Computed values

indium antimonide (In3Sb2) in No. 164
functional: r²SCAN
volume: 31.0 Å³ per atom

gallium sulfide (GaS) in No. 166
functional: DFT-LDA
volume: 20.8 Å³ per atom
measured: GaS (P63/mmc): volume = 21.57 Å³/atom (diffraction)

copper cadmium gallium sulfide (CuCd2GaS4) in No. 82
functional: PET-MAD-S 1.6 (machine-learned potential)
volume: 21.7 Å³ per atom

scandium cobalt rhodium silicide (ScCoRhSi2) in No. 119
functional: HSE
volume: 14.3 Å³ per atom